DFT results

We ran an estimate of Ce³⁺'s light (PBEsol ΔSCF and a learned potential's force constants) on Gd8Lu4Al17Si3O45N3 (space group #1) (site: Gd1) and found that its estimated Stokes shift of the Ce³⁺ emission is 0.29 eV and its estimated PL linewidth of each Ce(III) doublet component at T = 300 K is 231 meV.
When Ca3BeV12O32 (space group #1) is calculated with r2SCAN+U (remark: the magnetic order is undecided), the net magnetization is 0.1 μB/atom.
We ran r2SCAN on Sc2RuAl (space group #225) and found that its shear modulus of elasticity is 46 GPa and its elastic modulus is 121 GPa.
When Bi5As11O23 (space group #1) is calculated with r2SCAN+rVV10, the shear modulus of elasticity is 20 GPa and the elastic modulus is 49 GPa.
We ran r2SCAN+rVV10 on 3R-NbS2 and found that its calculated density is 4.40 g/cm3 and its energy relative to competing phases is 0 meV/atom. As measured, it has a density of 4.4 g/cm³ (rhombohedral, 298 K).
When Sc5Zr7Ni8Cu4Sn12 (space group #8) is calculated with r2SCAN, the energy relative to competing phases is 12 meV/atom and the N(EF) is 0.21 per eV per atom.
When Sc2Hf2GaC3 (space group R-3m) is calculated with r2SCAN, the incompressibility is 134 GPa.
When CsHf12B16Sb8 (space group #164) is calculated with r2SCAN+rVV10, the calculated energy band gap is 0.0 eV.